Formula & Symmetry & System & Theory & Remark & Result & observed \\
\hline
half-Heusler TiNiPb & F-43m & - & PET-OMat-S+D3(BJ) (machine-learned potential) & - & energy of formation -0.2 eV/atom & - \\
coesite (SiO$_{2}$) & C2/c, no. 15 & -1% biaxial strain in the (100) plane & Vashishta (force field) & - & energy relative to the unstrained cell 0.705 meV/atom; mean in-plane stress, positive in tension -0.966 GPa & - \\
InFeY & C2/m, no. 12 & at 8 GPa & HSE06 & doubtful: it relaxed to a cell whose proportions differ from the given one's by over 8% & net moment 0.8 μB/atom & - \\
CuCl$_{2}$ & - & nanosheet, +2.4% uniaxial strain in its plane, at right angles to a shortest lattice vector, other dimensions held & r2SCAN+D4 & - & electron affinity 6.3 eV & - \\
Fe4Co2PdNi3 & Amm2 & - & r2SCAN & - & energy of formation -0.1 eV/atom & - \\
IAtCl$_{2}$ & P-1, no. 2 & at 1 GPa & HSE06+D3 & - & calculated smallest direct gap 1.328 eV & - \\
PtPdFe$_{2}$Te$_{8}$ & C2/m, no. 12 & +2% biaxial strain in the (001) plane & LDA & - & density of states within about 0.4 eV of the Fermi level 0.760 states/eV per atom; spin polarisation near the Fermi level -30.92 %; largest spin moment on one atom 0.742 μB & - \\
Ca4Ni4Cd & C2/m & - & PBEsol & - & volume 20 Å³/atom & - \\
CdPt$_{2}$Fe & P4/mmm, no. 123 & - & PBEsol+SOC & - & net moment 0.9 μB/atom & - \\
CrCa$_{2}$O$_{3}$I & P4/nmm, no. 129 & on the lattice of Ca2CrO3Br & HSE12 & - & hole mass (harmonic mean over directions) 1.429 m_e; largest spin moment on one atom 2.492 μB & - \\
Ta$_{4}$Ti$_{4}$TeSe$_{3}$ & I4mm, no. 107 & - & r2SCAN+D3(BJ) & doubtful: two programs disagree under rVV10 & lattice constant c 20.11 Å & - \\
Ta3PdIr2 & P4/mmm & - & PBEsol+DMFT & - & largest lasting moment of a d shell in the paramagnet 0.010 μB; largest instantaneous moment of a d shell 0.812 μB; mass enhancement of the quasiparticles 1.004 & - \\
Ga$_{5}$Ir$_{2}$Ba & Immm, no. 71 & on the lattice of BaNi2Ga5 & SevenNet-0 (machine-learned potential) & - & shear modulus (Hill average) 13.66 GPa; Young's modulus (Hill average) 38.66 GPa; Poisson's ratio (Hill average) 0.415; longitudinal speed of sound in a polycrystal 3.125 km/s; transverse speed of sound in a polycrystal 1.188 km/s; elastic Debye temperature 151.3 K & - \\
MgTl$_{2}$H$_{4}$ & I4/mmm, no. 139 & - & HSE06 & - & lowest optical phonon at the zone centre (negative if imaginary) -160.4 cm⁻¹ & - \\
IrTaTi$_{2}$ & P4/mmm, no. 123 & - & vdW-DF-C09 & doubtful: it includes the strain energy of another functional's geometry & energy relative to the Ama2 structure 60.49 meV/atom & - \\
SnGeSi$_{4}$C$_{4}$ & Cm, no. 8 & at 6 GPa & PBEsol & - & density of states within about 0.2 eV of the Fermi level 0.089 states/eV per atom & - \\
C$_{10}$H$_{2}$F$_{4}$O$_{2}$S & P-1, no. 2 & at 4 GPa & rVV10 & - & calculated band gap 2.6 eV & - \\
C$_{6}$H$_{10}$N$_{4}$O & P-1, no. 2 & at 1 GPa & PBE0 & - & calculated band gap 5.8 eV & - \\
V$_{2}$Ti$_{2}$CN$_{3}$ & Cmmm, no. 65 & +3.6% uniaxial strain along [001], other dimensions held & GFN1-xTB (tight binding) & - & energy relative to the unstrained cell 12.51 meV/atom; uniaxial stress, positive in tension 12.35 GPa & - \\
MgAg2SnSe4 & I-42m & +1.5% biaxial strain in the (110) plane & PBEsol & - & calculated band gap 0.0 eV & - \\
ScMnSb$_{2}$ & P-3m1, no. 164 & - & HSE12 & - & net moment 1.0 μB/atom & - \\
V2P & I4/mcm & - & r2SCAN & - & energy of formation -0.7 eV/atom & - \\
Sc$_{3}$GeN & Pm-3m, no. 221 & at 12 GPa & r2SCAN+SOC & - & volume 15 Å³/atom & - \\
Fe7V6 & R-3m & - & PET-OMat-S (machine-learned potential) & - & elastic constant C44 75.31 GPa; Poisson's ratio (Hill average) 0.285; longitudinal speed of sound in a polycrystal 6.188 km/s; transverse speed of sound in a polycrystal 3.394 km/s; elastic Debye temperature 492.3 K & - \\
Ti2SiN & R-3m & on the lattice of Ti2GeN & PBEsol+DMFT & - & largest lasting moment of a d shell in the paramagnet 0.141 μB; largest instantaneous moment of a d shell 1.558 μB; mass enhancement of the quasiparticles 1.198 & - \\
ZrSi2 & Cmcm & - & LDA & - & volume 16 Å³/atom & volume = 16.71 Å³/atom (diffraction) \\
Mo$_{3}$Ta$_{4}$ & I4/mmm, no. 139 & +2% uniaxial strain along [100] & r2SCAN & - & reflectance at 589 nm 54.03 %; refractive index at 589 nm 3.431; extinction coefficient at 589 nm 3.197; refractive index at 193 nm 1.168; extinction coefficient at 193 nm 3.261 & - \\
Ti$_{2}$KCsO$_{12}$I$_{2}$ & C2, no. 5 & +0.8% biaxial strain in the (001) plane & PBEsol & - & energy relative to the unstrained cell 0.338 meV/atom; mean in-plane stress, positive in tension 0.508 GPa & - \\
Zn10SeSTe8 & C222 & - & PET-OMat-S (machine-learned potential) & - & shear modulus (Hill average) 22.59 GPa; Young's modulus (Hill average) 58.06 GPa; Poisson's ratio (Hill average) 0.285; longitudinal speed of sound in a polycrystal 3.762 km/s; transverse speed of sound in a polycrystal 2.062 km/s; elastic Debye temperature 225.7 K & - \\
Rh$_{8}$HfCa$_{3}$ & P3m1, no. 156 & - & MACE-MPA-0 (machine-learned potential) & - & energy of formation -0.5 eV/atom & - \\
SnPb$_{3}$MgTe$_{5}$ & R-3m, no. 166 & R3m order with 14% unlike pairs & GAM & doubtful: it includes the strain energy of another functional's geometry & energy relative to the R3m order with 29% unlike pairs 3.331 meV/atom & - \\
CuSeF & C2/m, no. 12 & - & LDA & doubtful: it includes the strain energy of another functional's geometry & energy of formation -0.7 eV/atom & - \\